Simulation summary

Within r²SCAN, GdB (space group R-3m) is found to have a net magnetization of 3.9 μB per atom. Within OFR2, cubic VCr3 (space group Fm-3m) is found to have a net magnetization of 0.0 μB per atom. C15 YIr2 (space group Fd-3m) was studied in r²SCAN, where its net magnetization equals 0.0 μB per atom. hexagonal trilithium phosphide was studied in r²SCAN, where its net magnetization equals 0.0 μB per atom. LiNbO3-type magnesium titanium trioxide was studied in r²SCAN, where its net magnetization equals 0.0 μB per atom. Within r²SCAN, orthorhombic Ni5Zn3 (space group Cmmm) is found to have a net magnetization of 0.1 μB per atom. When Mn3SnC (Pm-3m) is measured, the saturation moment per atom is 0.234 μB (cubic antiperovskite, powder, 5 K, SQUID magnetization). Within r²SCAN, cubic Mn3SnC (space group Pm-3m) is found to have a net magnetization of 0.0 μB per atom. Within r²SCAN, orthorhombic Mn3B (space group Pnma) is found to have a net magnetization of 0.0 μB per atom. Within r²SCAN, rock-salt ThN (space group Fm-3m) is found to have a net magnetization of 0.0 μB per atom. tetragonal NaLiZnTe2 (space group I-4m2) was studied in r2SCAN+rVV10, where its net magnetization equals 0.0 μB per atom. CsRbSe3 (space group Cmc21) was studied in r2SCAN+rVV10, where its net magnetization equals 0.0 μB per atom. rhombohedral Ta2Ni2Be15 (space group R-3m) was studied in r²SCAN, where its net magnetization equals 0.0 μB per atom. Sb8Se3 (space group R-3m) was studied in r2SCAN+D4, where its net magnetization equals 0.0 μB per atom. monoclinic Mg6SeS5 (space group C2/m) was studied in r²SCAN, where its net magnetization equals 0.0 μB per atom. Within r²SCAN, tetragonal Ti5Fe3 (space group P4/mmm) (remark: the magnetic order is undecided) is found to have a net magnetization of 0.1 μB per atom. tetragonal Ti2MoCd (space group P4/mmm) was studied in r²SCAN, where its net magnetization equals 0.0 μB per atom. Within r2SCAN+U+rVV10, triclinic (NH4)2Ni(H2P2O7)2·2H2O (space group P-1) (remark: the magnetic order is undecided) is found to have a net magnetization of 0.1 μB per atom. Within r2SCAN+U, orthorhombic Ba3Fe2O6 (space group Cmce) is found to have a net magnetization of 0.0 μB per atom. monoclinic Li3FeSi2O7 (space group P2_1) was studied in r²SCAN, where its net magnetization equals 0.0 μB per atom. Within HSE, monoclinic Cd3O2S (space group Cc) is found to have a net magnetization of 0.0 μB per atom. Within r²SCAN, monoclinic ordered Sn0.5Ge0.5O2 (space group P2/c) is found to have a net magnetization of 0.0 μB per atom. Within r²SCAN, hexagonal HfN (hafnium(III) nitride) (space group P6_3/mmc) is found to have a net magnetization of 0.0 μB per atom. monoclinic YNb2O5N (space group P2_1/c) was studied in r²SCAN, where its net magnetization equals 0.0 μB per atom. Within r²SCAN, orthorhombic LaMnN2 (space group Pmmn) is found to have a net magnetization of 0.0 μB per atom. Within GGA-PBEsol, orthorhombic W2CoB2 (space group Immm) is found to have a net magnetization of 0.0 μB per atom. CrP2O6 (space group C2/c) was studied in HSE, where its net magnetization equals 0.0 μB per atom. monoclinic KTlSe3 (space group P2_1/c) was studied in r²SCAN, where its net magnetization equals 0.0 μB per atom. monoclinic Ag2HgSnTe3S (space group Cm) was studied in r2SCAN+rVV10, where its net magnetization equals 0.0 μB per atom. monoclinic ZrFe5Si3 (space group P2_1/m) was studied in r²SCAN, where its net magnetization equals 0.5 μB per atom. orthorhombic Ag2O3 (silver sesquioxide) (space group Fdd2) was studied in r²SCAN, where its net magnetization equals 0.0 μB per atom. Within r2SCAN+U, tetragonal Zn3MnFe8O16 (space group P-4m2) is found to have a net magnetization of 0.0 μB per atom. monoclinic LaOsSi2 (space group P2_1/m) was studied in r²SCAN, where its net magnetization equals 0.0 μB per atom.